Computed values

Formula, Space group, System, Method, Volume [Å^3/atom], experiment
LaCuAs, P3, no spin, r2SCAN meta-GGA, 24.0, -
Zr2AlSi, P21/m, no spin, r2SCAN meta-GGA, 18.8, -
TiSnSb, Fddd, -, r2SCAN meta-GGA, 21.9, volume 21.56 Å³/atom (diffraction)
La2Os2S, P63/mmc, -, r²SCAN+rVV10, 24.7, -
trigonal AuPtRbCs₂, P3m1, -, HSEsol, 40.7, -
triclinic RuZnLaBaO₆, P1, -, r2SCAN meta-GGA, 12.8, -
NiFe3O5F, P21/c, -, r²SCAN+U, 10.2, -
Cu3InI6, P-31m, -, r²SCAN+rVV10, 31.9, -
low-cristobalite aluminum orthophosphate, -, -, r2SCAN meta-GGA, 14.7, AlPO4 (P3121): volume 12.89 Å³/atom (diffraction)
triclinic AsN₃S₂₀Cl₄, P1, -, r2SCAN meta-GGA, 30.1, -
tetragonal MnNaCs₂Cl₆, I4/mmm, -, r²SCAN+U, 28.1, -
tetragonal VTiMnO₄, P4₁22, -, r²SCAN+U, 11.3, -
cubic IrVGe, F4̄3m, -, r2SCAN meta-GGA, 16.2, -
MnFe2Au, P4/nmm, -, r2SCAN meta-GGA, 14.2, -
rhombohedral PbRaCl₆, R3̄, -, r²SCAN+rVV10, 27.1, -
rhombohedral Al₃Fe₃Y₂Lu, R3̄m, -, r2SCAN meta-GGA, 18.1, -
Li4CaAs2, P63/mmc, -, r2SCAN meta-GGA, 18.1, -
Li7Sc3Zr3S13, P3m1, -, r2SCAN meta-GGA, 18.1, -
rhombohedral Fe₃Zn₂O₈, R3̄m, -, r²SCAN+U, 10.8, -
triclinic Ti₂Cu₃F₁₄, P1̄, -, r²SCAN+U, 16.2, -
tetragonal LuAlO₃ (lutetium orthoaluminate), I4₁/a, -, HSE06 hybrid DFT, 11.3, -
RbTiTaO5, P21/m, -, r2SCAN meta-GGA, 15.6, -
orthorhombic IrS₂ (iridium disulphide), Pbcn, -, r2SCAN meta-GGA, 16.7, IrS2 (Pnma): volume 16.54 Å³/atom (diffraction)
monoclinic HfSr₂GeO₆, C2/m, -, HSE06+D3, 12.0, -